MACE-MPA-0 (machine-learned potential) gives Se2Sn2TiZr (P4mm) (at 2 gigapascals) an average volume per atom of 21 Å³/atom.

r2SCAN gives Pb3Pt3STe5 (Cm) an average volume per atom of 29 Å³/atom.

r2SCAN gives MgCu2-type HfMo2 an average volume per atom of 18 Å³/atom. As measured, it has a volume of 17.90 Å³/atom (diffraction).

EAM (force field) predicts that Al3Ni2Pt (P3m1) ((10-10) in-plane biaxial strain of -0.5%) has an average volume per atom of 14 Å³/atom.

MS-PBEl gives GaNi2Pt (I-4m2) an average volume per atom of 12 Å³/atom.

r2SCAN predicts that Cs2YScTe4 (P-3m1) has an average volume per atom of 38 Å³/atom.

PET-OMat-S (machine-learned potential) gives Mn7Si (Fm-3m) an average volume per atom of 12 Å³/atom.

HSE06 gives O4WZn (I41/a) an average volume per atom of 12 Å³/atom. Measurements on O4WZn (P2/c) find a volume of 11.03 Å³/atom (diffraction).

rev-vdW-DF2 gives 3R-MoSe2 (uniaxially strained by -1% along [0001]) an average volume per atom of 20 Å³/atom.

r2SCAN gives CuGaO6Si2 (R3) (at 20 gigapascals) an average volume per atom of 8 Å³/atom.

HSE06 gives Cs3Ag2I (P4/mmm) (+1.5% uniaxial strain along [100]) an average volume per atom of 49 Å³/atom.

PBEsol predicts that Cu2S4SnZn (Ama2) has an average volume per atom of 20 Å³/atom. In the lab, Cu2S4SnZn (I-4) shows a volume of 20.02 Å³/atom (293 K, diffraction).